Computed values

FeLi$_{2}$O$_{2}$ (P$\bar{3}$m1, #164) was studied in vdW-DF, where its volume equals 9 Å³/atom.
Within SevenNet-l3i5 (machine-learned potential), PtNi3GeSi3 (Pm) (-3% uniaxial strain along [100]) is found to have a volume of 13 Å³/atom.
SnSbF (P$\bar{6}$m2, #187) (at 2 GPa) was studied in PBE+D3(BJ), where its volume equals 20 Å³/atom.
Pt$_{2}$ZrLi (Fm$\bar{3}$m, #225) (at 2 GPa) was studied in PW91, where its volume equals 16 Å³/atom.
kalsilite (KAlSiO4) (P63) (-1% biaxial strain in the (0001) plane) was studied in PET-OMat-S (machine-learned potential), where its volume equals 15 Å³/atom. As measured, unstrained KAlSiO4 (P63) has a volume of 14.35 Å³/atom (diffraction).
Within TPSS, CrMoN2 (P3m1) is found to have a volume of 9 Å³/atom.
C54 TiSi2 (Fddd) (-1% uniaxial strain along [001]) was studied in PBE, where its volume equals 14 Å³/atom. In the lab, unstrained TiSi2 (Fddd) shows a volume of 14.14 Å³/atom (diffraction).
LaYAl2S6 (R32) was studied in CHGNet 0.3.0 (machine-learned potential), where its volume equals 20 Å³/atom.
Within PET-OMat-S (machine-learned potential), InB2As2P (P3m1) is found to have a volume of 18 Å³/atom.
In6P5Sb (Cm) (-1% uniaxial strain along [100]) was studied in PBEsol, where its volume equals 27 Å³/atom.
Co3Pt2Cu3 (P-4m2) (+1.5% uniaxial strain along [001]) was studied in MACE-MPA-0 (machine-learned potential), where its volume equals 13 Å³/atom.
AlNi$_{2}$Co$_{2}$Si$_{7}$ (Fmm2, #42) was studied in PBE, where its volume equals 13 Å³/atom.
Within MS2, B2Al2N3P (Pmm2) is found to have a volume of 9 Å³/atom.
Within EAM (force field), Al5CuMoW (P4/mmm) (+3% (110) biaxial strain) is found to have a volume of 17 Å³/atom.
Within rev-vdW-DF2, Si$_{2}$SeCTe$_{5}$ (P3m1, #156) (at 1 GPa) is found to have a volume of 24 Å³/atom.
AgYO$_{3}$ (P6$_{3}$cm, #185) was studied in MACE-MPA-0 (machine-learned potential), where its volume equals 14 Å³/atom.
SnLiMg (F$\bar{4}$3m, #216) (+1% uniaxial strain along [111]) was studied in SCAN, where its volume equals 22 Å³/atom.
CdHgZn2S4 (P3m1) (+1% biaxial strain in the (0001) plane) was studied in PBEsol, where its volume equals 22 Å³/atom.
Zr$_{2}$N$_{2}$S (P$\bar{3}$m1, #164) (+2.4% biaxial strain in the (11-20) plane) was studied in PBEsol, where its volume equals 15 Å³/atom. As measured, unstrained Zr2N2S (P-3m1) has a volume of 14.43 Å³/atom (diffraction).
Within PBEsol, MgCdSSe (P3m1, #156) (+0.75% biaxial strain in the (0001) plane) is found to have a volume of 26 Å³/atom.
Sc$_{2}$Sb$_{2}$SeTe$_{5}$ (Cm, #8) was studied in PBE+D3(BJ), where its volume equals 28 Å³/atom.
HfSi$_{3}$O$_{8}$ (Fmm2, #42) (at 6 GPa) was studied in PET-OMat-S (machine-learned potential), where its volume equals 20 Å³/atom.
Within PBEsol, Sc2O3 (C2/m) is found to have a volume of 12 Å³/atom. Experimentally, Sc2O3 (Ia-3) has a volume of 11.89 Å³/atom (296 K, diffraction).
Within PBE+U, Mn$_{6}$Ti$_{2}$LiO$_{13}$ (R$\bar{3}$, #148) is found to have a volume of 12 Å³/atom.